Calculated properties

HSE06 predicts that Si2BP (P222_1, #17) has a calculated direct band gap of 0.54 eV.

G0W0 with spin-orbit coupling predicts that SrZnO2 (Pmc2_1, #26) has a calculated VBM–CBM gap of 3.53 eV. As measured, SrZnO2 (Pnma) has a band gap of 3.95 eV (nanostructure, optical absorption edge).

AMSET without the carriers' screening of phonons (r2SCAN's bands fitted to HSE06's, with spin-orbit coupling) predicts that ZnAlSbTe (R3m, #160) has a hole mobility at 600 K (AMSET) of 68 cm² V⁻¹ s⁻¹, an AMSET power factor S²σ at optimal hole doping at 600 K of 18.3 μW/(cm K²), a p-type Seebeck coefficient S (10¹⁹ cm⁻³, 600 K, AMSET) of 339 μV/K, a peak p-type ZT at 600 K with an assumed lattice thermal conductivity of 0.66, a hole drift mobility along the second-best axis at T = 600 K from AMSET of 80 cm² V⁻¹ s⁻¹ and an inverse hole lifetime due to polar phonons in the impurity-free crystal at 600 K of 52.1 per ps.

LDA gives shandite-type Rh3Sn2S2 a density ρ of 8.55 g/cm³, an energy above the lowest-energy combination of other phases of 11 meV atom⁻¹ and a Fermi-level density of states of 0.66 per eV per atom. As measured, Rh3Sn2S2 (R-3m) has a density of 8.243 g/cm³ (trigonal, X-ray density).

r2SCAN predicts that antiperovskite Nd3PbN (Pm-3m, #221) (without spin polarization) has a density ρ of 8.57 g/cm³ and a Fermi-level density of states of 0.589 per eV per atom.

r2SCAN predicts that Tm3AsS2 (Immm, #71) has a density ρ of 8.51 g/cm³, an energy above the lowest-energy combination of other phases of -2 meV atom⁻¹ and a Fermi-level density of states of 0.35 per eV per atom.

r2SCAN+rVV10 gives LaVGe3 (P6_3/mmc, #194) (remark: only rough, in a semimetal) a second-largest principal plasma energy ħω_p as a fraction of the largest of 1.

r2SCAN gives Nb6AlC4 (Cmcm, #63) an electrical resistivity at 300 K of 56.3 μΩ-cm.

r2SCAN gives LiSrCu(112) (Pnma, #62) a surface energy of 0.57 J/m2.

r2SCAN+rVV10 gives BiScTe3(001) (P2/m, #10) an ionization potential (IP) of 5.77 eV.

r2SCAN predicts that ScTi4N5 (Immm, #71) has a bulk modulus K of 277 GPa.

r2SCAN gives BaPtGa (P213) an enthalpy of formation of -0.92 eV per atom.

HSE06 gives Ca5P3F (P6_3/mcm, #193) a calculated direct band gap of 1.30 eV.

r2SCAN+rVV10 predicts that BiInS3(20-1) (P2_1/m, #11) has a surface energy of 0.45 J/m2.

PBEsol predicts that LiCuGe (P-6m2, #187) has an electrical resistivity due to phonon scattering at 300 K along the least resistive direction of 11.20 μΩ-cm, a ratio of the largest to the smallest principal resistivity of 1.06, a resistivity due to phonon scattering at 77 K, calculated with Ziman's formula of 2.13 μΩ-cm, a phonon-limited TCR at 300 K of 0.356 % per K, an electron momentum relaxation time at 300 K (Drude model) of 9.1 fs and a DFT-PBEsol intraband plasma frequency of 6.87 eV.

r2SCAN predicts that the (110) surface of RuO2 (P42/mnm) has a WF of 5.68 eV. In experiments on RuO2 (P42/mnm), the work function is 4.95 eV (uniformly oxidised above 600 C).